First-principles data

formula & space group & case & functional & remark & result & measured \\
\hline
CrCu2Se4 & P-42m & - & LDA & doubtful: the gap is so narrow that the bands may be crossed or inverted & calculated band gap 0.04 eV & - \\
Hf2MnPt9 & I4/mmm & - & PET-OMat-S (machine-learned potential) & not the ground state & elastic constant C44 9.48 GPa; Poisson's ratio (Hill average) 0.434 & - \\
hafnon (HfSiO4) & - & [001] axis strained uniaxially by -0.5% & GAM & - & hole mass (harmonic mean over directions) 2.586 m_e; energy relative to the unstrained cell 0.344 meV/atom; uniaxial stress, positive in tension -1.821 GPa & - \\
Mg2SiO4 & I4/mmm & - & PBEsol & - & volume 9.2 Å³/atom & Mg2SiO4 (Pnma): volume 10.37 Å³/atom (295 K, diffraction) \\
CuGdOSe & P4/nmm & - & PBEsol & - & shear modulus (Hill average) 41.37 GPa; Young's modulus (Hill average) 107.7 GPa; elastic constant C11 185.3 GPa; elastic constant C12 55.07 GPa; elastic constant C13 61.37 GPa; elastic constant C33 109.8 GPa & - \\
Fe2MgSr3O9 & P-3m1 & biaxially strained by -3% in the (0001) plane & PBEsol+DMFT & - & calculated band gap 1.51 eV & - \\
SnHgCu2Te4 & I-42m & [001] axis strained uniaxially by +1.2% & PET-OMat-S (machine-learned potential) & - & energy relative to the unstrained cell 0.361 meV/atom; uniaxial stress, positive in tension 0.328 GPa & - \\
Hf6NO & P-3 & - & MACE-MPA-0 (machine-learned potential) & - & formation energy -1.22 eV/atom & - \\
Be4CsAs3 & P4/mmm & - & B3PW91 & - & calculated band gap 1.57 eV & - \\
Ba6Re2N6O & R-3 & +1.6% biaxial strain in the (0001) plane, other dimensions held & PBEsol & doubtful & magnetic moment 0.06 μB/atom & - \\
MoCu2Se4 & I-42m & applied [100]–[001] shear of +3.6% & rev-vdW-DF2 & - & onset of strong absorption (10 per μm) 1.443 eV; reflectance at 589 nm 40.06 %; refractive index at 589 nm 3.782; extinction coefficient at 589 nm 1.540; refractive index at 193 nm 2.124; extinction coefficient at 193 nm 1.444 & - \\
YbFCl & P4/nmm & external pressure of 6 GPa & SCAN & - & electron effective mass 0.46 m_e & - \\
ScInGe2O7 & C2/m & C2 chemical order, 67% hetero-pairs & r2SCAN & - & calculated band gap 3.59 eV & - \\
Ga2Na2SeTe3 & Fmm2 & - & PBEsol & - & longest distance from Ga to its first shell of neighbours 2.651 Å & - \\
Al4SnSiTe2 & I-4 & +2% biaxial strain in the (001) plane & HSE06 & - & strain normal to the (001) plane -1.861 % & - \\
Zn3Pt12Cr & P4/mmm & - & r2SCAN & - & density of states within about 0.4 eV of the Fermi level 0.774 states/eV per atom; spin polarisation near the Fermi level 13.61 %; largest spin moment on one atom 2.920 μB & - \\
SnCd2Se3 & P-3m1 & - & PBEsol & - & volume 23.7 Å³/atom & - \\
AlBiO3 & P2_1/m & - & r2SCAN & - & formation energy -2.27 eV/atom & - \\
Zr2NbC2 & Immm & - & r2SCAN & - & elastic Debye temperature 521.2 K & - \\
Ni3Ti & Fm-3m & - & PBEsol & - & lowest optical phonon at the zone centre (negative if imaginary) 160.5 cm⁻¹; reflectance at 589 nm 54.24 %; refractive index at 193 nm 0.697 & - \\
Ca2Co3Cd & R-3m & spins up-up-down & r2SCAN & doubtful & energy relative to the parallel start 224.3 meV per Co atom & - \\
Mn4CoCu7Al4 & P-43m & - & PBEsol & - & density of states within about 0.4 eV of the Fermi level 0.460 states/eV per atom; spin polarisation near the Fermi level -22.84 %; largest spin moment on one atom 3.205 μB & - \\
ordered NiGe0.5Si0.5 & Pmc2_1 & - & r2SCAN & - & formation energy -0.36 eV/atom & - \\
CuHf3 & P4/mmm & - & AM05 & - & formation energy -0.08 eV/atom & - \\
AgNpCsS3 & Cmcm & biaxially strained by +1.2% in the (001) plane & LDA+SOC & - & calculated band gap 0.00 eV & - \\
Sn3Cd2S3Se2 & R-3m & - & vdW-DF & - & electron effective mass 0.18 m_e & - \\
CdZn2Mg3Se3Te3 & Cm & - & r2SCAN & - & lattice constant a 7.497 Å; lattice constant b 13.00 Å; lattice constant c 7.464 Å; density 4.533 g/cm³; mean distance to the nearest neighbour 2.566 Å; β of the conventional cell 109.5 ° & - \\
CuVO3 & Im-3 & -2% biaxial strain in the (001) plane & r2SCAN & doubtful & energy relative to the unstrained cell 12.44 meV/atom & - \\
Zn2Hg2Pd & R-3m & - & r2SCAN & - & volume 17.3 Å³/atom & - \\
Zn2SrF6 & C2/m & - & PBEsol & - & electron effective mass 0.54 m_e & - \\
C2H4N2Se2 & P2_1/c & - & HSE06+D3 & - & density 2.557 g/cm³; mean distance to the nearest neighbour 1.205 Å; lattice constant a 4.169 Å; lattice constant b 8.344 Å; lattice constant c 8.382 Å; β of the conventional cell 107.6 ° & - \\
Lu6Se5 & C2/m & -0.8% biaxial strain in the (001) plane & HSE06 & - & calculated band gap 0.00 eV & - \\